Calculated properties

compound	symmetry	case	method	remark	result	measured
AlScInN₃	C2/m	ordering with C2 symmetry, 57% of pairs unlike	DFT-PBEsol	-	enthalpy of formation -0.99 eV per atom	-
Cs₂HgS₂	Pbam	-	DFT (LDA)	-	electron effective mass m* 0.50 m_0	-
ordered Cs₀.₅Rb₀.₅SnBr₃	P4/mmm	under biaxial strain of +3% in the (100) plane, other dimensions fixed	DFT (r2SCAN)	-	average nearest-neighbor distance ⟨dNN⟩ 3.178 angstrom; shortest Br–neighbor distance in the first coordination shell 2.915 angstrom; largest Br–ligand distance in the first coordination shell 3.076 angstrom	-
HAlO₂	-	free-standing 2D crystal, uniaxial strain of -1.2% in the sheet plane, transverse to the shortest primitive vector	HSEsol	doubtful: the run may have ended in a false, metastable or unconverged electronic or spin state	calculated bandgap 5.78 eV	-
Cs₂PdF₆	Fm3̄m	lattice parameters set to Rb₂PdF₆ values	SevenNet-0+D3(BJ) (machine-learned potential)	without LO-TO splitting	highest optical phonon frequency at Γ 590 cm⁻¹	-
Ti4O5	I4/m	at 6 GPa	PW91	-	electronic density of states near the Fermi level (within about 0.2 eV) 0.427 states/eV per atom	-
Cr₃ZnFe₈O₁₆	P4̄m2	-	DFT (r2SCAN)	-	maximum local spin moment 4.070 μB	-
ordered Sn₀.₂₅Ge₀.₅Si₀.₂₅O₂	Pmmm	+2% strain along the [010] axis, no transverse cell relaxation	DFT-PBE	-	calculated bandgap 0.98 eV	-
AgCdVF₆	P3̄1c	-	PBE+U	-	maximum local spin moment 1.890 μB	-
ordered Cd₀.₅Hg₀.₅S	P3m1	-2.4% biaxial strain parallel to (101̄0)	PET-OMAD-S (machine-learned potential)	without LO-TO splitting	highest optical phonon frequency at Γ 299 cm⁻¹	-
ordered Hg₀.₂₅Zn₀.₇₅Se₀.₅Te₀.₅	Pmm2	under biaxial strain of +1% in the (001) plane, other dimensions fixed	HSE06@PBE	-	calculated lowest direct bandgap 1.043 eV	-
Ta₂NbAsO₁₀	Amm2	+1.5% biaxial strain parallel to (001)	DFT-PBE	-	largest O–ligand distance in the first coordination shell 2.016 angstrom; strain component in the direction normal to (001) -0.935 %	-
PtPd₂CoSi₄	Pm	-	DFT-PBE	-	electronic density of states near the Fermi level (within about 0.2 eV) 0.245 states/eV per atom	-
Mo6Cr7	R-3m	-	MACE-MPA-0 (machine-learned potential)	-	enthalpy of formation 0.09 eV per atom	-
ordered In₀.₇₅Ga₀.₂₅Se	I4̄2m	lattice parameters set to In₃GaTe₄ values	PET-MAD-S 1.6 (machine-learned potential)	without LO-TO splitting	highest optical phonon frequency at Γ 233 cm⁻¹	-
MgAg₂In	Fm3̄m	-	CHGNet 0.3.0 (machine-learned potential)	-	minimum optical phonon frequency ω_min at the Γ point (imaginary modes negative) 51.04 cm⁻¹	-
low quartz (SiO₂)	-	P = 4 GPa	DFT-PBEsol	-	average volume per atom 11.6 Å³ per atom	SiO2 (P3221) at ambient pressure: volume = 12.55 Å³/atom (diffraction)
TaSe₂	R3̄m	-	LDA (VWN)	-	electronic density of states near the Fermi level (within about 0.2 eV) 0.533 states/eV per atom; average Fermi velocity 5.283 10⁵ m/s	-
ZrTiO4	I-4m2	+1% biaxial strain in the (001) plane	DFT (LDA)	doubtful	minimum optical phonon frequency ω_min at the Γ point (imaginary modes negative) -142.3 cm⁻¹	-
orthorhombic NiGe	Pnma	-1.5% uniaxial strain along [100]	DFT-PBEsol	-	average volume per atom 13.1 Å³ per atom	unstrained NiGe (Pnma): volume = 13.40 Å³/atom (diffraction)
ordered Ge₀.₂₅Si₀.₇₅	Fmm2	-	GFN1-xTB (tight binding)	without LO-TO splitting	highest optical phonon frequency at Γ 448 cm⁻¹	Ge0.25Si0.75 (diamond-type random alloy, Fd-3m): highest zone-centre phonon = 502 cm⁻¹ (film, 300 K, Raman scattering)
Cd₂HfGeO₆	R3	P = 4 GPa	DFT-PBEsol	-	average volume per atom 11.2 Å³ per atom	-
InGa2TiSb4	Pmm2	-	PET-OMat-S (machine-learned potential)	-	minimum optical phonon frequency ω_min at the Γ point (imaginary modes negative) 26.32 cm⁻¹	-
vacancy-ordered double perovskite Rb₂SnCl₆	Fm3̄m	[110] axis strained uniaxially by +3%	PBE+D3(BJ)	doubtful	reciprocal of the direction-averaged inverse hole effective mass 1.520 m_0	-